Within GGA-PBE, a (110)-oriented surface of germanium (Ge) (H-terminated 14.3 Å slab) is found to have an E_vac − E_CBM of 3.92 eV.
Within r²SCAN, a 2D sheet of titanium(III) oxybromide (TiOBr) is found to have a DOS within ~0.4 eV of EF of 0.541 states/eV per atom.
A (10-10)-oriented surface of Mo3InSe3 [P63/m] (15.2 Å thick film) was studied in GGA-PBEsol (remark: doubtful), where its work function Φ equals 3.93 eV.
A 2D sheet of copper monoiodide (CuI) [P3m1] (4-layer slab) was studied in PBE+D3(BJ), where its me* equals 0.27 m_0.
Within GGA-PBE, the (100) surface of ZrOSe [P4/nmm] (5.5 Å film) (remark: doubtful: it includes the strain energy of another functional's geometry) is found to have a γ_surf of 0.83 J m⁻².
A (11-20)-oriented surface of CaGa2As2 [R-3m] (4.0 Å thick film) was studied in PET-OMat-S (machine-learned potential), where its γ_surf equals 0.54 J m⁻².
Si-site Sb (6-fold site) in ordered Ge1.5Si1.5N4 [Imm2] (1/6 substitution) was studied in r²SCAN (remark: doubtful: it includes the strain energy of another functional's geometry), where its substitution energy E_sub equals 6.28 eV.
Experimentally, ZnSnO3 (R-3) has an optical gap of 3.7 eV (at an unstated temperature, by optical absorption). Within RPBE, zinc tin trioxide (ZnSnO3) [C2/m] is found to have a calculated minimum vertical band gap of 0.851 eV.